Simulation summary

Calculations on NaAgCl$_2$ [P4/mmm] with HSE06@PBE yield a computed lowest direct band-gap energy E$_{dir}$ of 4.803 eV.
With GGA-PBE, we obtain for SrPbAsI [Pmm2] (at 0.5 GPa) (remark: doubtful: the gap is so narrow that the bands may be crossed or inverted) a computed lowest direct band-gap energy E$_{dir}$ of 1.076 eV.
With HSE, we obtain for WS$_2$ [P6$_3$/mmc] a computed lowest direct band-gap energy E$_{dir}$ of 2.346 eV. When it is measured, the smallest direct gap is 1.98 eV (300 K, A exciton transition energy, exciton binding not added).
Calculations on ordered Ba$_{1.5}$Sr$_{0.5}$ZrO$_4$ [Amm2] with HSE06@PBE yield a computed lowest direct band-gap energy E$_{dir}$ of 5.080 eV.
Calculations on Sc$_5$In$_2$N$_7$ [Immm] (Immm order with 43% unlike pairs) with GGA-PBEsol yield a computed lowest direct band-gap energy E$_{dir}$ of 0.717 eV.
Calculations on ordered Cd$_{0.5}$Zn$_{0.5}$S$_{0.5}$Se$_{0.5}$ [P3m1] (-1.5% biaxial strain in the (0001) plane) with PBE0 yield a computed lowest direct band-gap energy E$_{dir}$ of 2.443 eV. Experiment gives Cd0.5Zn0.5S0.5Se0.5 (wurtzite, P63mc) a band gap of 2.43 eV (film, 300 K, optical transmission).
Calculations on cinnabar HgTe (+1% biaxial strain in the (0001) plane, other dimensions held) with HSE yield a computed lowest direct band-gap energy E$_{dir}$ of 1.381 eV. Experimentally, unstrained HgTe (F-43m) has a band gap of 0.0 eV (300 K).
With r²SCAN, we obtain for KMgSb [P4/nmm] a computed lowest direct band-gap energy E$_{dir}$ of 1.720 eV.
Calculations on ordered Ge$_{0.25}$Si$_{0.75}$O$_2$ [Immm] with r²SCAN yield a computed lowest direct band-gap energy E$_{dir}$ of 4.848 eV.
With HSE06@PBE, we obtain for InGaAlSb$_3$ [Imm2] (+1% uniaxial strain along [001], other dimensions held) a computed lowest direct band-gap energy E$_{dir}$ of 0.823 eV.
With GGA-PBEsol, we obtain for TaNbV2O10 [Pm] (+2.4% biaxial strain in the (100) plane) a computed lowest direct band-gap energy E$_{dir}$ of 1.758 eV.
Calculations on ordered PbZr$_{0.5}$Hf$_{0.5}$O$_3$ [P4/mmm] with HSE yield a computed lowest direct band-gap energy E$_{dir}$ of 3.516 eV.
Calculations on SnO$_2$ [C222$_1$] with r²SCAN yield a computed lowest direct band-gap energy E$_{dir}$ of 2.609 eV. In experiments on SnO2 (P42/mnm), the band gap is 3.6 eV (300 K, optical).
Calculations on Cs$_3$BiSbBr$_9$ [P3m1] with HSE06@PBE yield a computed lowest direct band-gap energy E$_{dir}$ of 2.766 eV.
Calculations on ScBi$_2$GaO$_6$ [R$\bar{3}$] (-3% biaxial strain in the (0001) plane) with LDA yield a computed lowest direct band-gap energy E$_{dir}$ of 2.281 eV.
Calculations on CuPt-ordered Ga2PAs [R3m] (+2% uniaxial strain along [11-20]) with PBE0@PBE yield a computed lowest direct band-gap energy E$_{dir}$ of 1.950 eV. Experimentally, GaP0.5As0.5 (alloy, F-43m) has a smallest direct gap of 2.04 eV (polycrystal, 1e+17 carriers per cm³, 300 K, electroreflectance).
Calculations on La$_2$ScAlO$_6$ [I4/m] with GGA-PBEsol yield a computed lowest direct band-gap energy E$_{dir}$ of 3.454 eV.
Calculations on ordered ZnS$_{0.4}$Se$_{0.4}$Te$_{0.2}$ [I$\bar{4}$m2] (+1% uniaxial strain along [001]) with SCAN yield a computed lowest direct band-gap energy E$_{dir}$ of 1.571 eV.
Calculations on cubic CsPbBr3 [Pm-3m] (+5.4% shear strain between [001] and [110]) with GW (G0W0@LDA) yield a computed lowest direct band-gap energy E$_{dir}$ of 2.394 eV.
Calculations on LaScHf2O7 [C2] (-0.8% uniaxial strain along [010]) with GGA-PBE yield a computed lowest direct band-gap energy E$_{dir}$ of 4.545 eV.
With LDA, we obtain for brookite TiO$_2$ (-2% uniaxial strain along [001]) a computed lowest direct band-gap energy E$_{dir}$ of 2.179 eV. In experiments on unstrained TiO2 (brookite, Pbca), the band gap is 3.0 eV.
Calculations on HfZrGe2O8 [P422] (+2.4% biaxial strain in the (001) plane) with GGA-PBE yield a computed lowest direct band-gap energy E$_{dir}$ of 3.409 eV.
Calculations on GaAlAsSb [R3m] with GGA-PBE yield a computed lowest direct band-gap energy E$_{dir}$ of 0.234 eV.
Calculations on monoclinic ZrMo$_2$O$_8$ [C2/c] (-1% uniaxial strain along [100]) with GGA-PBE yield a computed lowest direct band-gap energy E$_{dir}$ of 2.926 eV.
Calculations on GaBNP [P$\bar{6}$m2] with PBE+D4 yield a computed lowest direct band-gap energy E$_{dir}$ of 0.400 eV.
Calculations on ordered Mg$_{0.8}$Cd$_{0.2}$O [I4/mmm] with PBEsol+U yield a computed lowest direct band-gap energy E$_{dir}$ of 2.799 eV.
Calculations on ordered GaSe$_{0.25}$S$_{0.75}$ [P3m1] with PBE+D3(BJ) yield a computed lowest direct band-gap energy E$_{dir}$ of 1.392 eV.
With LDA, we obtain for ordered Cs$_{0.5}$Li$_{1.5}$S [P$\bar{3}$m1] a computed lowest direct band-gap energy E$_{dir}$ of 2.694 eV.
With HSE06@PBE, we obtain for scheelite HfGeO$_4$ (+2.25% shear strain between [100] and [001]) a computed lowest direct band-gap energy E$_{dir}$ of 6.350 eV.
Calculations on ordered AlTa$_{0.5}$Nb$_{0.5}$N$_2$O [P1] (-2.4% uniaxial strain along [100], other dimensions held) with GGA-PBE yield a computed lowest direct band-gap energy E$_{dir}$ of 3.039 eV.
Calculations on Ti$_2$Pt$_2$AlP [R3m] with r²SCAN yield a computed lowest direct band-gap energy E$_{dir}$ of 0.880 eV.
Calculations on SnSi3O8 [Cmmm] with B3LYP yield a computed lowest direct band-gap energy E$_{dir}$ of 5.699 eV.